Computed values

With GFN1-xTB (tight binding), we obtain for B3AlP3As [Amm2] (at 1.5 GPa) a calculated band-gap energy of 0.00 eV.

Calculations on PbTiF6 [Fm-3m] with PBEsol yield a calculated band-gap energy of 3.87 eV.

With HSE06, we obtain for Mn4Zn3GaSi4 [Amm2] (on the lattice of Mn4Zn3GaGe4) a calculated band-gap energy of 0.00 eV.

With r2SCAN, we obtain for BaMgAg2V2O8 [P-3] (+1.5% uniaxial strain along [1-100]) a calculated band-gap energy of 3.22 eV.

With r2SCAN, we obtain for SnGe3 [P-4m2] (+1.12% shear strain between [110] and [001]) a calculated band-gap energy of 0.00 eV.

With optB88-vdW, we obtain for Li2InGaSe4 [I-4] (at 6 GPa) a calculated band-gap energy of 2.00 eV.

Calculations on SrGe2Te3 [P-3m1] (on the lattice of SrSn2Te3) with HSE06 yield a calculated band-gap energy of 1.55 eV.

Calculations on La2CN2O2 [P-3m1] with B3LYP yield a calculated band-gap energy of 5.37 eV.

Calculations on wurtzite BeO [P63mc] (-1% uniaxial strain along [1-100]) with GW (G0W0 from HSE06) yield a calculated band-gap energy of 11.27 eV. When unstrained BeO (P63mc) is measured, the band gap is 10.4 eV.

With r2SCAN+rVV10, we obtain for FePtF6 [R-3] a calculated band-gap energy of 0.00 eV.

With r2SCAN, we obtain for BaCaZn2Si2 [P-3m1] a calculated band-gap energy of 0.00 eV.

With HSE06, we obtain for strontium hexafluorotitanate [R-3m] (-2.25% biaxial strain in the (0001) plane, other dimensions held) a calculated band-gap energy of 6.54 eV.

With PBEsol+DMFT, we obtain for Rh2CdIn3 [Fmmm] a calculated band-gap energy of 0.00 eV.

Calculations on In2Ga2AlAs5 [R3m] (on the lattice of In2Ga2AlP5) with HSE06 yield a calculated band-gap energy of 1.30 eV.

Calculations on ZnAlPSe [R3m] (+1.6% biaxial strain in the (0001) plane) with MN15-L yield a calculated band-gap energy of 2.41 eV.

With HISS+SOC, we obtain for SnPb3S3Se [Pmmm] a calculated band-gap energy of 0.18 eV.

Calculations on LaTaNbRu3 [I4/mmm] with HSE06 yield a calculated band-gap energy of 0.00 eV.

Calculations on WMo2S5Te [P3m1] (+0.5% biaxial strain in the (0001) plane) with LDA yield a calculated band-gap energy of 0.00 eV.

With HSE06, we obtain for Cs2CaBrClI2 [Immm] a calculated band-gap energy of 5.27 eV.

Calculations on Ba5SSe4 [Immm] (+0.8% uniaxial strain along [010]) with r2SCAN yield a calculated band-gap energy of 2.40 eV.

Calculations on cuprite (cuprous oxide) with HSE06 yield a calculated band-gap energy of 1.96 eV. In experiments on Cu2O (Pn-3m), the band gap is 2.1 eV (cuprite).

Calculations on Sr6Bi3I2Br [C2/m] with HSE06 yield a calculated band-gap energy of 1.44 eV.

With DD-RSH-CAM, we obtain for Sr2YAgS4 [P2/m] a calculated band-gap energy of 2.49 eV.

With r2SCAN, we obtain for Al2Ga2NAs3 [Cm] a calculated band-gap energy of 0.00 eV.

With HSE06, we obtain for BaAu3Ga [I4mm] (on the lattice of BaAu3Si) a calculated band-gap energy of 0.00 eV.

Calculations on SrPb4Se5 [Immm] (on the lattice of SrSn4Se5) with B3LYP yield a calculated band-gap energy of 1.72 eV.

With HSEsol, we obtain for Mo2W7 [P-3m1] (on the lattice of Ti2W7) a calculated band-gap energy of 0.00 eV.

With HSE12s, we obtain for HgSbP [Cm] (+1.6% uniaxial strain along [010], other dimensions held) a calculated band-gap energy of 0.00 eV.

With PBEsol+D3, we obtain for KLi2P [R-3m] a calculated band-gap energy of 0.60 eV.

Calculations on MgHgSe2 [P-4m2] with LDA yield a calculated band-gap energy of 0.40 eV.

With MS0, we obtain for stannite copper cadmium germanium sulfide a calculated band-gap energy of 0.74 eV. Experiment gives Cu2CdGeS4 (orthorhombic wurtzite-like, Pmn21) a band gap of 2.05 eV (quoted from earlier experiment).

Calculations on ScAgS2 [P-421m] (on the lattice of ScAgSe2) with TM yield a calculated band-gap energy of 0.99 eV.